formula; space group; system; theory; remark; result; lab value
SbNbN2Cl2; R3m; -; PBE+D3(BJ); -; "elastic stiffness coefficient c44 9.46 GPa; Poisson's ratio ν_H in the Hill approximation 0.333"; -
PdNiGeSi; P21; -; r²SCAN; -; E_f -0.26 eV/atom; -
HfO2; P42/nmc; (100) surface, 7.2 Å film; PBE+rVV10L; doubtful: it includes the strain energy of another functional's geometry; surface energy per unit area 1.26 J m-2; -
PdSr2O3; Immm; (001) surface plane, 19.1 Å film; MACE-MPA-0 (machine-learned potential); -; surface energy per unit area 0.65 J m-2; -
Fe2CoNi2; I4mm; (110) surface, 5.2 Å film; MEAM (force field); -; surface energy per unit area 2.11 J m-2; -
AlGa5N6; P31m; neutral aluminum self-interstitial, 36-atom cell, from the pure elements; PBE+D3(BJ); doubtful: it includes the strain energy of another functional's geometry; E_form 6.79 eV; -
WHfO4; Pmmm; -; GGA-PBEsol; -; E_f -2.61 eV/atom; -
MoO3-II; -; isolated sheet, 2 layers; LDA; -; calculated E_g^dir 2.131 eV; MoO3 (orthorhombic alpha-MoO3, Pnma): smallest direct gap 3.2 eV (nanostructure, diffuse reflectance spectroscopy)
B20 NiSi; P213; (001) surface, 8.9 Å film; LDA; doubtful: it includes the strain energy of another functional's geometry; surface energy per unit area 1.18 J m-2; -
SnS2; I-42d; (110) surface plane, 7.6 Å film; RPBE+D3; -; ionization potential 6.12 eV; SnS2 (P-3m1): ionisation energy 6.44 eV (single crystal, 300 K, slight surface contamination, possible band bending, XPS)
ordered Lu3Al0.5Ga0.5O6; R-3; -; HSE06@PBE; -; calculated energy gap 6.06 eV; -
CsI3; Pnma; (010) surface plane, 13.6 Å film; SCAN; -; ionization potential 5.89 eV; -
Be2CaGe2; P4/nmm; -; optB88-vdW; -; average DOS within approximately ±0.4 eV of the Fermi level 0.144 states/eV per atom; -
SnSi3CGe3; P1; neutral antisite carbon on the silicon sublattice (site 1 of 3), 32-atom cell; GGA-PBE; -; maximum host-atom displacement Δr_max 0.337 Å; -
ordered Mg0.5Zn0.5Se; P3m1; -; r²SCAN; -; E_f -1.14 eV/atom; -
ordered AlTa0.5Nb0.5O4; Pnc2; neutral missing tantalum atom, 48-atom cell; r²SCAN; -; "average nearest-neighbor outward relaxation at the defect site 0.144 Å; maximum host-atom displacement Δr_max 0.326 Å"; -
SnSi3; P-3m1; (10-10) surface, 14.0 Å film, hydrogen-capped; LDA; -; electron affinity (EA) 4.12 eV; -
ordered Ga0.5ScAl0.5BN3; Cm; -; GGA-PBE; doubtful; CBM effective mass 2.63 m₀; -
bcc Ag; -; -; GGA-PBEsol; doubtful; average DOS within approximately ±0.4 eV of the Fermi level 0.265 states/eV per atom; -
ordered Sn0.75Ge0.25O2; Immm; neutral missing tin atom (site 2 of 2), 24-atom cell, from the pure elements; r²SCAN; -; E_form 12.12 eV; -
SnGeSiN4; Pm; substitutional gallium impurity at the tin site (site 1 of 2), 1 in 4; GGA-PBE; doubtful; "net spin magnetisation per cell 0.164 Bohr magnetons; largest local spin magnetic moment μ_spin 0.022 Bohr magnetons"; -
Al8CuRhPtCo; Cmmm; -; WC; doubtful: it includes the strain energy of another functional's geometry; enthalpy of mixing ΔH_mix from the Cmmm end members CoRh2CuAl8 and CoPt2CuAl8 3.059 meV per atom; -
NaLiTaNbO6; R3; -; GGA-PBE; -; CBM effective mass 1.17 m₀; -
ordered Ta0.5Nb0.5C; R-3m; neutral missing carbon atom, 28-atom cell, from the pure elements; GGA-PBE; -; E_form 0.30 eV; -